DFT results

1. Pb5SnSe6 in C2/m: DFT-PBEsol lattice constant a 7.425 Å, lattice constant b 12.86 Å, lattice constant c 7.427 Å, density 8.087 g/cm³, mean distance to the nearest neighbour 3.005 Å, β of the conventional cell 109.5 °
2. antifluorite Mg2Ge in Fm-3m, (111) surface, 11.0 Å film: HSE06+D3(BJ) ionization energy 3.5 eV
3. HfTiN (hafnium titanium nitride) in Pmn21: PET-OMAD-S (machine-learned potential) energy of formation -1.4 eV/atom
4. CsNiCl3 (cesium nickel chloride) in P63/mmc, (11-20) surface, thickness t = 7.1 Å: DFT-PBEsol electron affinity 4.3 eV
5. MgLaHg2 in Fm-3m, (110) surface, 5.3 Å film: DFT-PBE density of states within about 0.2 eV of the Fermi level 0.761 states/eV per atom
6. AgP2 (silver phosphide) in P21/c, (001) surface, thickness t = 14.2 Å: DFT-PBEsol ionization energy 5.2 eV
7. C5Si4Ta in P3m1: DFT (LDA) density of states within about 0.4 eV of the Fermi level 0.223 states/eV per atom
8. BaSrZr2O6 in Cmmm: DFT-r2SCAN mean electron mass 0.53 m_e
9. Hf4N3 (hafnium nitride) in I4/mmm, (100) surface, thickness t = 11.2 Å: r2SCAN+D3(BJ) calculated band gap 0.0 eV
10. ZnSnAs2 (zinc tin arsenide) in P-4m2, gold incorporated on the zinc sublattice, 1 out of 8: PBEsol+D3 (remark: doubtful: it includes the strain energy of another functional's geometry) substitution energy 1.1 eV
11. CuCrS2 (copper chromium sulfide) in R3m: DFT-PBEsol volume 16 Å³/atom; vs measured: volume 16.20 Å³/atom (4 K, diffraction)
12. Y2ScInN4 (yttrium scandium indium nitride) in R-3m, (11-20) surface, thickness t = 5.1 Å: DFT-PBE electron affinity 3.0 eV
13. Co2ZrSi2 (cobalt zirconium silicide) in Fmmm, neutral zirconium vacancy, -1% biaxial strain in the (110) plane of the ordered structure, 25-atom supercell: DFT-PBE mean outward shift of the defect site's first shell of neighbours -0.004 Å, largest shift of a host atom 0.064 Å
14. CoNiSi4 (cobalt nickel silicide) in R-3m, neutral cobalt-on-silicon antisite defect (10-fold site), 24-atom simulation cell, with respect to the elemental phases: DFT (LDA) (remark: doubtful: it includes the strain energy of another functional's geometry) defect formation energy 1.3 eV
15. SrNb3C6 (strontium niobium carbide) in R3m: PET-MAD-S 1.6 (machine-learned potential) energy of formation -0.1 eV/atom
16. ScInN2 (scandium indium nitride) in R-3m, neutral scandium vacancy, calculated in a cell of 28 atoms: revPBE (remark: doubtful: the moment doesn't fit the electron count, so bands are partly filled on this k-mesh) net spin moment of the cell 0.672 μB, largest spin moment on one atom 0.060 μB